{"formula": "monoclinic barium indium oxide (Ba2In2O5)", "sg": "C2/c", "case": "Zn_In, site fraction 1/8", "xc": "HSE06", "theoretical HOMO-LUMO gap [eV]": 1.722, "net magnetic moment of the simulation cell (spin only) [Bohr magnetons]": 1, "maximum spin magnetic moment on a single atom [Bohr magnetons]": 0.578}
{"formula": "monoclinic sulfur(VI) oxide (SO3)", "sg": "P2_1/c", "case": "Si_S, site fraction 1/8", "xc": "DD-PBE0", "theoretical HOMO-LUMO gap [eV]": 6.249, "net magnetic moment of the simulation cell (spin only) [Bohr magnetons]": 2, "maximum spin magnetic moment on a single atom [Bohr magnetons]": 0.767}
{"formula": "Ga3NAs2", "sg": "C2221", "case": "neutral N vacancy, 24-atom cell", "xc": "TM", "theoretical HOMO-LUMO gap [eV]": 0.000}
{"formula": "monoclinic Na2Li2RuO4", "sg": "C2/m", "case": "Hg_Li, site fraction 1/6", "xc": "HSE06", "remark": "not the ground state", "theoretical HOMO-LUMO gap [eV]": 0.875, "net magnetic moment of the simulation cell (spin only) [Bohr magnetons]": 7, "maximum spin magnetic moment on a single atom [Bohr magnetons]": 1.482}
{"formula": "monoclinic Sn5STe4", "sg": "C2/m", "case": "O_i[0], 30 atoms per supercell", "xc": "r2SCAN+rVV10", "theoretical HOMO-LUMO gap [eV]": 0.000}
{"formula": "hexagonal WSi2", "sg": "P6222", "case": "Nb substituting for Si, 1 in 18", "xc": "r2SCAN+rVV10", "theoretical HOMO-LUMO gap [eV]": 0.000}
{"formula": "tetragonal BaTiNiP2", "sg": "I-4m2", "case": "Pd_Ni, site fraction 1/5", "xc": "PBEsol", "theoretical HOMO-LUMO gap [eV]": 0.000}
{"formula": "Ru4Al7Sb", "sg": "P1", "case": "middle pair", "xc": "HSE06", "theoretical HOMO-LUMO gap [eV]": 0.000}
{"formula": "RbSn2Cl5", "sg": "I4/mcm", "case": "Ga substituting for Sn, 12.5% Ga", "xc": "HSE06", "theoretical HOMO-LUMO gap [eV]": 1.854, "net magnetic moment of the simulation cell (spin only) [Bohr magnetons]": 1, "maximum spin magnetic moment on a single atom [Bohr magnetons]": 0.414}
{"formula": "tetragonal In4Ga3N7", "sg": "I-4m2", "case": "As_N (site 1 of 4), with 7.14% arsenic", "xc": "r2SCAN", "theoretical HOMO-LUMO gap [eV]": 0.000}
{"formula": "hexagonal Na2AuSn3", "sg": "P6_3/mmc", "xc": "PBEsol", "theoretical HOMO-LUMO gap [eV]": 0.000}
{"formula": "monoclinic H4CoO2Br2", "sg": "C2/m", "xc": "HSE12s", "theoretical HOMO-LUMO gap [eV]": 5.105, "maximum spin magnetic moment on a single atom [Bohr magnetons]": 2.679}
{"formula": "trigonal Bi2InSb3Te9", "sg": "P3m1", "xc": "vdW-DF-cx", "theoretical HOMO-LUMO gap [eV]": 0.120}
{"formula": "rhombohedral Ba2LaTaO6", "sg": "R-3", "case": "F_O, site fraction 1/18", "xc": "HSE06", "theoretical HOMO-LUMO gap [eV]": 0.000}
{"formula": "RuAl2", "sg": "Fddd", "case": "Mg substituting for Al, 1 in 16", "xc": "r2SCAN", "theoretical HOMO-LUMO gap [eV]": 0.000}
{"formula": "beta-lithium iron(II) phosphate", "xc": "HISS", "theoretical HOMO-LUMO gap [eV]": 4.941, "maximum spin magnetic moment on a single atom [Bohr magnetons]": 3.607, "experiment": "LiFePO4 (olivine, orthorhombic, Pnma): ordered moment 4.09 μB (for Fe, quoted from earlier work)"}
{"formula": "monoclinic Ga2B5N6As", "sg": "Cm", "case": "Cd_Ga (3-fold site), site fraction 1/6", "xc": "HSE06", "remark": "doubtful: a missing or small moment may come from starting with too little spin, or none", "theoretical HOMO-LUMO gap [eV]": 0.000}
{"formula": "orthorhombic CaMn2NAs", "sg": "Cmcm", "case": "V_As[0], 30 atoms per supercell", "xc": "r2SCAN", "theoretical HOMO-LUMO gap [eV]": 0.126}
{"formula": "rhombohedral Ga7P6Sb", "sg": "R3m", "case": "Sb_Ga[0] (site 4 of 7), 42 atoms per supercell", "xc": "CAM-B3LYP", "theoretical HOMO-LUMO gap [eV]": 2.358}
{"formula": "β-GaSe", "sg": "P63/mmc", "case": "Li substituting for Ga, 1 in 16", "xc": "DSH", "remark": "doubtful: the step to a band edge, which was taken from another method's bands, may not hold here", "theoretical HOMO-LUMO gap [eV]": 0.585}
{"formula": "SrCo2N2", "sg": "I4/mcm", "case": "neutral Sr vacancy, 30-atom cell", "xc": "r2SCAN", "theoretical HOMO-LUMO gap [eV]": 0.000}
{"formula": "In3N2P", "sg": "P1", "case": "neutral N interstitial, 24-atom cell", "xc": "HSE06", "remark": "doubtful: the moment doesn't fit the electron count, so bands are partly filled on this k-mesh", "theoretical HOMO-LUMO gap [eV]": 0.000, "net magnetic moment of the simulation cell (spin only) [Bohr magnetons]": 1.25, "maximum spin magnetic moment on a single atom [Bohr magnetons]": 0.312}
{"formula": "triclinic Ga2AsSb", "sg": "P1", "case": "V_As[0] (site 2 of 2), 32 atoms per supercell", "xc": "LDA", "theoretical HOMO-LUMO gap [eV]": 0.000}
{"formula": "Hg3Zn5S4Te4", "sg": "Pm", "case": "neutral Hg interstitial, 32-atom cell", "xc": "MS-PBEl", "theoretical HOMO-LUMO gap [eV]": 0.000}